Q: What does r²SCAN give for two-layer pseudowollastonite (calcium metasilicate)?
A: The V/N is 13.2 Å³ per atom.
Measurements on CaSiO3 (C2/c) find a volume of 13.27 Å³/atom (diffraction).

Q: What does PBEsol give for Al1 Bi1 Cd1 Te1 (R3m)?
A: The compression modulus is 42 GPa.

Task: estimate the HSE06 result for La5 Na1 Te8 (I-4).
Answer: ΔEf -1.80 eV/atom

Q: What does r²SCAN give for Au2 Ba1 Sb2 (P21/m)?
A: The crystal density is 9.61 g/cm3, the formation energy with respect to competing phases is -8 meV per atom, the E_coh per atom is 3.45 eV/atom and the density of states at the Fermi level is 0.38 per eV per atom.

Q: What does strained cells' levels (r2SCAN, without spin-orbit coupling) give for Al2 Ge1 Mg1 N4 (Pmn21) (temperature: 300, bands: hse06, carriers: holes, doping: 19)?
A: The valence-band deformation potential is 4.0 eV.

Task: estimate the PBEsol result for D019 Ti3Ga (P63/mmc).
Answer: modulus of rigidity (G) 59 GPa and elastic modulus 152 GPa

Task: estimate the r²SCAN result for the (111) surface of TiW4 (C2/m).
Answer: γ_surf 3.19 J/m²

Task: estimate the r²SCAN result for N1 O5 Sc5 (C2/m).
Answer: bulk resistivity at room temperature 19.3 μΩ-cm